Q: What does MS2 give for AsNiO<sub>3</sub> (space group R3c, #161) (remark: not the ground state)?
A: The total magnetic moment per atom is 0.39 μ_B/atom.

Task: estimate the LDA result for Sr2CrGeO6 (space group Fm-3m).
Answer: total magnetic moment per atom 0.20 μ_B/atom

Q: What does PBE give for CrMoNi6 (space group Pmm2)?
A: The total magnetic moment per atom is 0.22 μ_B/atom.

Q: What does PBE+U give for F<sub>2</sub>K<sub>2</sub>Ni<sub>2</sub>O<sub>3</sub> (space group C2/m, #12)?
A: The total magnetic moment per atom is 0.00 μ_B/atom.

Q: What does PBE+U give for CrO<sub>4</sub>Pd<sub>2</sub> (space group Fd-3m, #227)?
A: The total magnetic moment per atom is 0.00 μ_B/atom.

Q: What does LDA give for Fe2C (space group Pnnm) (-1.5% biaxial strain in the (100) plane)?
A: The total magnetic moment per atom is 1.03 μ_B/atom.
Experimentally, unstrained Fe2C (χ, C2/c) has a saturation moment per atom of 1.17 μB.

Q: What does rSCAN give for GdInPt<sub>4</sub> (space group F-43m, #216)?
A: The total magnetic moment per atom is 1.18 μ_B/atom.

Task: estimate the PBEsol result for FeNi (space group R-3m, #166).
Answer: total magnetic moment per atom 1.57 μ_B/atom
Experimentally, FeNi (alloy, Fm-3m) has a saturation moment per atom of 1.64 μB (magnetic induction).

Q: What does PBE give for C15 Co<sub>2</sub>Hf (space group Fd-3m, #227) (ferromagnetic) (remark: doubtful)?
A: The total magnetic moment per atom is 0.36 μ_B/atom.

Q: What does PBE give for Fe<sub>4</sub>NaSb<sub>12</sub> (space group Im-3, #204)?
A: The total magnetic moment per atom is 0.17 μ_B/atom.

Q: What does RPBE+U give for an atomically thin sheet of CoI<sub>2</sub>O<sub>2</sub>Sr<sub>2</sub>?
A: The total magnetic moment per atom is 0.43 μ_B/atom.

Task: estimate the PBE result for W4VN5 (space group I4/m) (at 3 GPa) (remark: doubtful).
Answer: total magnetic moment per atom 0.22 μ_B/atom

Q: What does r2SCAN give for B<sub>2</sub>Cr<sub>3</sub>O<sub>12</sub>Sr<sub>3</sub> (space group P-62m, #189)?
A: The total magnetic moment per atom is 0.30 μ_B/atom.

Task: estimate the r2SCAN result for Au<sub>2</sub>NiPt (space group P-6m2, #187).
Answer: total magnetic moment per atom 0.20 μ_B/atom

Task: estimate the LDA result for As<sub>2</sub>CaCo<sub>2</sub> (space group I4/mmm, #139).
Answer: total magnetic moment per atom 0.25 μ_B/atom

Q: What does PBEsol give for CuF<sub>2</sub> (copper(II) fluoride) (space group P4<sub>2</sub>/mnm, #136) ((001) biaxial strain, ε = -2.4%)?
A: The total magnetic moment per atom is 0.33 μ_B/atom.